LiOsBr6 (space group #166), at p = 1 GPa by HSE06 hybrid DFT => volume 33.7 Å³/atom
MnWC2 (space group #194) by PBEsol+DMFT => largest lasting moment of a d shell in the paramagnet 0.631 μB, largest instantaneous moment of a d shell 2.026 μB, mass enhancement of the quasiparticles 1.654
FeTlO3 (space group #148), [1-100]–[11-20] shear strain: +0.75% by PBEsol+DMFT => largest lasting moment of a d shell in the paramagnet 2.820 μB, largest instantaneous moment of a d shell 3.093 μB
Zr5Ru4In (space group P4/mmm) by PET-OMat-S (machine-learned potential) => elastic constant C44 52.09 GPa, Poisson's ratio (Hill average) 0.331, longitudinal speed of sound in a polycrystal 4.721 km/s, transverse speed of sound in a polycrystal 2.374 km/s, elastic Debye temperature 299.5 K
CrCo2PdN (space group #123) by LAK => net magnetic moment 1.46 μB/atom
B2 PdAl (space group Pm-3m), +0.8% biaxial strain in the (001) plane by r2SCAN meta-GGA (remark: doubtful: the k-mesh, or the interpolation on it, may be too coarse) => density 7.775 g/cm³, mean distance to the nearest neighbour 2.645 Å, shortest distance from Al to its first shell of neighbours 2.645 Å, longest distance from Al to its first shell of neighbours 2.645 Å, strain normal to the (001) plane -1.324 %; vs measured: unstrained PdAl (cubic, Pm-3m): density = 7.812 g/cm³ (phase stable above 1128 K, X-ray)
BeSiAs2 (space group #38) by HSEsol => volume 18.5 Å³/atom
Ga3Al4As6Sb (space group Imm2) by HSE06 hybrid DFT => volume 23.7 Å³/atom
ScInGaTiO6 (space group #146) by PBEsol+SOC => net magnetic moment 0.09 μB/atom
ZrTiFe7 (space group #8) by MACE-MPA-0 (machine-learned potential) (remark: without LO-TO splitting) => highest zone-center phonon frequency 311 cm-1
AuAgO2 (space group R-3m) by SevenNet-l3i5 (machine-learned potential) => volume 15.5 Å³/atom
Mn3Sb (space group #63), at the lattice parameters of Mn3As by GGA-PBEsol => net magnetic moment 0.80 μB/atom
Nb4FeCu3 (space group P4/mmm) by GGA-PBEsol => volume 14.3 Å³/atom
ordered PbSnSe0.25Te1.75 (space group #160), at p = 3 GPa by mTASK => calculated band gap 0.74 eV
L10 NiPt, (100) in-plane biaxial strain of -1.2% by GGA-PBEsol => net magnetic moment 0.46 μB/atom; vs measured: unstrained Ni0.5Pt0.5 (alloy, Fm-3m): saturation moment per atom = 0.22 μB (average moment per atom)
Ag3AlS4 (space group #38) by HSE12s => calculated band gap 0.00 eV
SnGeTe3 (space group #14) by r²SCAN+rVV10 => formation energy -0.11 eV/atom
SrPtBr6 (space group #166) by PET-OMat-S+D3(BJ) (machine-learned potential) => formation energy -1.20 eV/atom
CoPt5Zn4 (space group #123), +1% (001) biaxial strain, out-of-plane dimension fixed by r²SCAN+rVV10 => net magnetic moment 0.25 μB/atom
ordered BeGeP1.5Sb0.5 (space group #5) by PET-MAD-S 1.6 (machine-learned potential) => shear modulus (Hill average) 52.88 GPa, Young's modulus (Hill average) 128.6 GPa, Poisson's ratio (Hill average) 0.216, longitudinal speed of sound in a polycrystal 5.993 km/s, transverse speed of sound in a polycrystal 3.605 km/s, elastic Debye temperature 442.7 K
Sc3In2Al2N7 (space group R3m) by GGA-PBEsol => hole mass (harmonic mean over directions) 0.618 m_e
CsLiInBi (space group #160) by PET-OMAD-S (machine-learned potential) => lowest optical phonon at the zone centre (negative if imaginary) 46.68 cm⁻¹
CrCo2Zn3 (space group #65) by r2SCAN meta-GGA => net magnetic moment 1.03 μB/atom
Zr3CrAl2C2 (space group #156) by r2SCAN meta-GGA => density of states within about 0.2 eV of the Fermi level 0.336 states/eV per atom, spin polarisation near the Fermi level 13.15 %, largest spin moment on one atom 2.425 μB
Gd3SnS (space group #221) by DFT-LDA => density of states within about 0.2 eV of the Fermi level 1.447 states/eV per atom, spin polarisation near the Fermi level -52.11 %, largest spin moment on one atom 6.801 μB
MgBeMn2Te4 (space group #8), +1.5% strain applied along the [010] axis by HSE06 hybrid DFT => net magnetic moment 0.00 μB/atom
CaScPb6 (space group P4/mmm), on the lattice of CaScIn6 by N12 => density of states within about 0.2 eV of the Fermi level 0.514 states/eV per atom
KAgPbSe2 (space group #13) by GGA-PBEsol => volume 31.3 Å³/atom
ZrCo5 (space group #65) by GGA-PBEsol => lowest optical phonon at the zone centre (negative if imaginary) 118.1 cm⁻¹
Ag2ZnSiS4 (space group #82) by r2SCAN meta-GGA => elastic constant C33 79.22 GPa, elastic constant C44 24.75 GPa, Poisson's ratio (Hill average) 0.365, longitudinal speed of sound in a polycrystal 4.686 km/s, transverse speed of sound in a polycrystal 2.159 km/s, elastic Debye temperature 263.3 K
pyrite-type PbO2 (space group Pa-3) by r2SCAN meta-GGA => longitudinal speed of sound in a polycrystal 4.912 km/s, transverse speed of sound in a polycrystal 2.524 km/s, elastic Debye temperature 359.0 K
HfSc2PdCu2Zn3 (space group Amm2), -1.5% biaxial strain in the (001) plane by r2SCAN meta-GGA => lattice constant a 3.350 Å, lattice constant b 12.05 Å, lattice constant c 7.185 Å, density 7.996 g/cm³, mean distance to the nearest neighbour 2.617 Å, shortest distance from Sc to its first shell of neighbours 2.732 Å